compound, symmetry, case, experiment, theory, remark, result
TiSn3S6Te2, "P3m1, no. 156", [11-20] axis strained uniaxially by -3%, -, r²SCAN+D3(BJ), -, lattice constant a 3.690 Å; lattice constant c 24.81 Å; density 4.933 g/cm³; mean distance to the nearest neighbour 2.577 Å; shortest distance from Te to its first shell of neighbours 2.796 Å; longest distance from Te to its first shell of neighbours 2.890 Å
LaPt4Zn, "F-43m, no. 216", -, -, PET-OMAD-S (machine-learned potential), -, elastic constant C11 212.4 GPa; elastic constant C12 130.4 GPa; elastic constant C44 -144.6 GPa
CsRb2TlCl6, "R3, no. 146", -, -, SG4, -, volume 37.5 Å³ per atom
2H-SiC, P63mc, -1.5% uniaxial strain along [0001], -, vdW-DF2, -, "energy relative to the unstrained cell 3.871 meV/atom; uniaxial stress, positive in tension -7.418 GPa"
MgCdZn2O4, I-42m, -, -, r2SCAN, -, volume 12.8 Å³ per atom
CsZnTlF4, "I4mm, no. 107", -, -, r2SCAN, -, lattice constant a 4.179 Å; lattice constant c 14.62 Å; density 6.226 g/cm³; mean distance to the nearest neighbour 2.260 Å; shortest distance from Tl to its first shell of neighbours 2.778 Å; longest distance from Tl to its first shell of neighbours 2.956 Å
Ca2ZnAsSb, "Cmc2_1, no. 36", -, -, SevenNet-0 (machine-learned potential), -, lowest optical phonon at the zone centre (negative if imaginary) 44.65 cm⁻¹
Hf3N4, C2/m, -1.5% biaxial strain in the (001) plane, unstrained Hf3N4 (I-43d): volume 10.75 Å³/atom (diffraction), LDA, -, volume 12.3 Å³ per atom
K2TlVSe4, "I-42m, no. 121", 0.5 GPa, -, PBEsol, doubtful, mean electronic relative permittivity 7.076; long-wavelength refractive index (mean over directions) 2.660
MgZn3S2Se2, "R3m, no. 160", [0001] axis strained uniaxially by -1%, -, r2SCAN, -, lattice constant a 3.956 Å; lattice constant c 38.59 Å; density 4.213 g/cm³; mean distance to the nearest neighbour 2.395 Å; shortest distance from S to its first shell of neighbours 2.325 Å; longest distance from S to its first shell of neighbours 2.439 Å
Rb2SeBr4I2, "C2/m, no. 12", -, -, r2SCAN, -, lowest optical phonon at the zone centre (negative if imaginary) 18.72 cm⁻¹; mean electronic relative permittivity 4.622; long-wavelength refractive index (mean over directions) 2.150
MgZnGe, "F-43m, no. 216", -, -, GAM, without LO-TO splitting, highest zone-center phonon frequency 209 cm⁻¹
Co3NiFe4, Im-3m, -, -, MEAM (force field), without LO-TO splitting, highest zone-center phonon frequency 306 cm⁻¹
CsRbCdSnCl6, "R3, no. 146", -, -, HSE06, -, theoretical smallest direct gap 3.513 eV
SrCaMgAsSb, "Cmc2_1, no. 36", -, -, PET-OMAD-S (machine-learned potential), -, volume 28.7 Å³ per atom
CuInTe2, "R3m, no. 160", -, "CuInTe2 (I-42d): longitudinal speed of sound 3.52 km/s (at room temperature, by ultrasonic pulse-echo, on a polycrystal), transverse speed of sound 1.85 km/s (at room temperature, by ultrasonic pulse-echo, on a polycrystal); CuInTe2 (chalcopyrite, I-42d): Debye temperature 195 K; CuInTe2 (I-42d): Poisson's ratio 0.313", PET-OMAD-S (machine-learned potential), -, elastic constant C44 13.31 GPa; Poisson's ratio (Hill average) 0.336; longitudinal speed of sound in a polycrystal 3.374 km/s; transverse speed of sound in a polycrystal 1.679 km/s; elastic Debye temperature 181.3 K